DFT results

Co1 Ru1 Si4 in R-3m, at a pressure of 4 GPa by DFT (PBEsol) → mean atomic volume 13 Å3/atom
ordered Si$_{1.5}$Ge$_{0.5}$C in Imm2 by r2SCAN meta-GGA → mean atomic volume 13 Å3/atom
marcasite-type FeSe$_{2}$ in Pnnm by DFT (PBEsol) → mean atomic volume 16 Å3/atom; vs lab value: volume 16.61 Å³/atom (diffraction)
KNbO3 in Pm-3m by vdW-DF-C09 → mean atomic volume 13 Å3/atom; vs lab value: KNbO3 (P4mm): volume 12.98 Å³/atom (diffraction)